orthorhombic Ca2In(010) surface (Pnma), 5.3 Å film by DFT (r2SCAN) => electron work function 2.80 eV
hexagonal close-packed Ni(10-10) surface, 12.9 Å film by DFT (PBE) => average nearest-neighbor distance 2.452 Å, slab thickness d between the centres of the outermost atoms 11.25 Å, smallest interatomic separation 2.411 Å
ScGe2SbTe5 (P3m1), neutral Sb-on-Ge antisite (site 2 of 2), 36-atom cell by DFT (PBE) => calculated highest occupied to lowest unoccupied eigenvalue gap 0.000 eV
rhombohedral ordered Cs0.5Na0.5F(11-20) surface (R-3m), 5.7 Å film by DFT (PBEsol) => valence band maximum below the vacuum level 4.75 eV
orthorhombic Bi2Se3(100) surface (Pnma), 11.7 Å film by DFT (PBEsol) => average nearest-neighbor distance 2.769 Å, slab thickness d between the centres of the outermost atoms 11.25 Å, smallest interatomic separation 2.677 Å
alpha-Si3N4, Si-site Bi (site 2 of 2), 1 in 12 by DFT (PBEsol) => lattice parameter a 7.980 Å, c lattice constant 5.698 Å, mean dopant–neighbour distance over the 4 closest atoms 2.124 Å, volumetric strain based on volume per atom 6.103 %
InGaS3 (Cm), Cd substituting for In (6-fold site), 16.7% Cd by DFT (PBE) => calculated largest energy gap near the Fermi level 0.404 eV, calculated highest occupied to lowest unoccupied eigenvalue gap 0.404 eV [lab value: undoped InGaS3 (P61): band gap 2.73 eV (imaging spectroscopic ellipsometry)]
cubic BaF2 (Fm-3m), (111) surface, 10.9 Å film by DFT (PBE) => average nearest-neighbor distance 2.687 Å, slab thickness d between the centres of the outermost atoms 8.900 Å, smallest interatomic separation 2.683 Å
TaSiC2 (P63mc) by DFT (PBEsol) => lattice parameter a 3.191 Å, c lattice constant 11.04 Å
bcc Ta(111) surface, 7.6 Å film by DFT (PBE) => electron work function 3.78 eV [lab value: work function 4 eV (single crystal, (111) face, linear temperature fit extrapolated to 0 K, thermionic emission)]
Nb2CS2, isolated sheet by rev-vdW-DF2 => electron work function 5.85 eV
orthorhombic Ga2AlP3(100) surface (Imm2), 7.7 Å film by SCAN => calculated lowest direct band-gap energy E_dir 1.794 eV
orthorhombic ordered NiGe0.5Si0.5(100) surface (Pmn2_1), 6.8 Å film by DFT (PBE) => average nearest-neighbor distance 2.294 Å, slab thickness d between the centres of the outermost atoms 5.174 Å, smallest interatomic separation 2.243 Å
fluorite-type Al2Cu(110) surface, 16.4 Å film by DFT (PBEsol) => electron work function 4.57 eV
rhombohedral Bi2Te3 (R-3m), isolated sheet, 3 layers by DFT-LDA => conduction band minimum below the vacuum level 4.78 eV [lab value: Bi2Te3 (R-3m): electron affinity 5.2 eV]
cubic TiH2, Ti-site vanadium, 1 in 8 by DFT (r2SCAN) (remark: doubtful: the average over energy may be far from the value at the Fermi level itself, and can even change the other way) => electronic DOS in a window of about ±0.4 eV centered on the Fermi energy 0.475 states/eV per atom
cubic CsRbPdCl6 (F-43m) by DFT (PBEsol) => density ρ 3.558 g/cc, average nearest-neighbor distance 2.588 Å, lattice parameter a 10.01 Å, average distance from Rb to its 12 nearest neighbors 3.545 Å, average distance from Cs to its 12 nearest neighbors 3.545 Å
monoclinic Zn6S2Se3Te (Pm), neutral Zn vacancy (site 1 of 6), 24-atom cell by DFT (r2SCAN) => average outward displacement of the defect's nearest neighbors -0.102 Å, largest displacement magnitude among host-lattice atoms 0.238 Å
orthorhombic Ba2CuO3(001) surface (Immm), 12.9 Å film by DFT (PBEsol) => calculated band-gap energy 0.00 eV
tetragonal W2AuAl5 (P4/mmm), Au-site Li, 1 in 4 by DFT (PBE) => substitutional energy -0.46 eV
SnPtS4 (C2/m), sheet, 2 layers by PBE+D3(BJ) => cleavage energy 0.37 J/m²
chalcopyrite ZnSnAs2(110) surface (I-42d), 6.2 Å film by hybrid DFT (HSE06) => calculated band-gap energy 0.47 eV [lab value: bulk ZnSnAs2 (I-42d): band gap 0.75 eV]
monoclinic Ru3Pt5 (C2/m), neutral Ru vacancy (next to 4 Pt and 8 Ru), 24-atom cell by DFT (PBEsol) => electronic DOS in a window of about ±0.4 eV centered on the Fermi energy 1.149 states/eV per atom
wurtzite ZnTe(10-10) surface (P6_3mc), 11.3 Å film by RPBE+D3 => conduction band minimum below the vacuum level 3.44 eV [lab value: ZnTe (F-43m): electron affinity 3.5 eV (300 K)]
monoclinic Ga3SeS2 (C2/m) by SevenNet-l3i5+D3(BJ) (machine-learned potential) => formation energy from the elements -0.67 eV/atom
rhombohedral PbGeO3 (R3c), neutral Ge vacancy, 30-atom cell, from the pure elements by DFT (PBE) (remark: doubtful) => formation enthalpy 4.68 eV
2H-SnS2, isolated sheet, 2 layers by PBE0@PBE => valence band maximum below the vacuum level 7.72 eV [lab value: SnS2 (P-3m1): ionisation energy 6.44 eV (single crystal, 300 K, slight surface contamination, possible band bending, XPS)]
wurtzite AlN(10-10) surface, 16.2 Å film by HSE06@PBE => calculated lowest direct band-gap energy E_dir 4.159 eV [lab value: bulk AlN (2H, P63mc): band gap 6.2 eV (direct)]
orthorhombic GeSe, isolated sheet, 4 layers by DFT-LDA => conduction band minimum below the vacuum level 3.89 eV [lab value: GeSe (Pnma): electron affinity 4.27 eV (ionisation energy less the band gap)]
PdCdO3 (Cc), (010) surface, 7.1 Å film by DFT (PBEsol) => average nearest-neighbor distance 1.958 Å, slab thickness d between the centres of the outermost atoms 5.202 Å, smallest interatomic separation 1.908 Å
stishovite (SiO2) (P4_2/mnm), (110) face, 14.8 Å film by SCAN (remark: doubtful: it includes the strain energy of another functional's geometry) => surface energy σ 1.50 J/m² [lab value: SiO2 (amorphous): mean surface energy 0.26 J/m² (296 K, total surface energy, anhydrous, heat of solution)]
cubic MoMn2Si (Fm-3m) by rev-vdW-DF2 (remark: doubtful) => electronic DOS in a window of about ±0.4 eV centered on the Fermi energy 0.470 states/eV per atom